Simulation summary

ordered Nb0.5Ta0.5CrN in P4mm, #99; PET-OMat-S (machine-learned potential); bulk modulus B: 295 GPa
Mg3Zn3TeS2Se3 in P31m, #157; DFT (PBE); bulk modulus B: 51 GPa
R8 silicon in R-3, #148; DFT-LDA; bulk modulus B: 85 GPa [expt.: bulk modulus 108 GPa (Si-XII (r8), pressure derivative fixed at 5, compression)]
Sc2YAlN4 in C2/m; PET-OMat-S (machine-learned potential); bulk modulus B: 183 GPa
InY6Li in P-6m2, #187; DFT (PBE); bulk modulus B: 39 GPa
antimony in Im-3m, #229; PBE+D3(BJ); bulk modulus B: 70 GPa [expt.: Sb (R-3m): bulk modulus 39.7 GPa (298 K, high-pressure X-ray diffraction)]
Ga4Se3S in P3m1; PBE+D3(BJ); bulk modulus B: 32 GPa
LiBr in F-43m; r2SCAN meta-GGA; bulk modulus B: 21 GPa [expt.: LiBr (rocksalt, Fm-3m): bulk modulus 23.8 GPa (293 K)]
niobium in Im-3m, #229; DFT (PBE); bulk modulus B: 170 GPa [expt.: bulk modulus 170 GPa (bcc)]
Mg2BeZn3Te6 in P3m1; PET-MAD-S 1.6 (machine-learned potential); bulk modulus B: 43 GPa
Ti6AlN7 in C2/m, #12; GFN1-xTB (tight binding); bulk modulus B: 223 GPa
H2CdGeO4 in Pm, #6; DFT (PBEsol); bulk modulus B: 138 GPa
ordered Mg0.25Cd0.5Zn0.25S in Pm, #6; DFT (PBEsol); bulk modulus B: 63 GPa
boron nitride in F-43m, #216; DFT-LDA; bulk modulus B: 394 GPa [expt.: bulk modulus 400 GPa (zinc blende, 300 K, adiabatic, derived from elastic constants)]
Na2ThF6 in P-62m; SevenNet-0 (machine-learned potential); bulk modulus B: 50 GPa
rock-salt ScSb in Fm-3m; r2SCAN meta-GGA; bulk modulus B: 71 GPa [expt.: bulk modulus 58 GPa]
VTaO4 in P21; MACE-MPA-0 (machine-learned potential); bulk modulus B: 188 GPa
La2PN in P4/mmm, #123; MACE-MPA-0 (machine-learned potential); bulk modulus B: 86 GPa
L10 FeNi in P4/mmm; DFT (PBEsol); bulk modulus B: 205 GPa
ordered Cd0.25Mg0.75O in Cm, #8; SevenNet-0 (machine-learned potential); bulk modulus B: 106 GPa
cubic perovskite rubidium cadmium fluoride; SevenNet-0 (machine-learned potential); bulk modulus B: 54 GPa [expt.: bulk modulus 61.4 GPa (adiabatic)]
CsAu3PCl in P3m1, #156; DFT (PBE); bulk modulus B: 11 GPa
half-Heusler LaPtBi in F-43m; DFT (PBE); bulk modulus B: 78 GPa
ordered GaTe0.5S0.5 in R-3m, #166; PET-MAD-S 1.6 (machine-learned potential); bulk modulus B: 58 GPa